Formula	Symmetry	System	Functional	Result	measured
GaAs	-	uniaxial [110] strain of +2.4%	bond-order (force field)	volume 23.0 Å3/atom	unstrained GaAs (F-43m): volume = 22.59 Å³/atom (diffraction)
half-Heusler CoTiAs	F4̄3m, No. 216	-	LDA	wavenumber of the lowest-lying optical phonon at the Brillouin zone centre (negative if imaginary) 266.5 cm⁻¹	-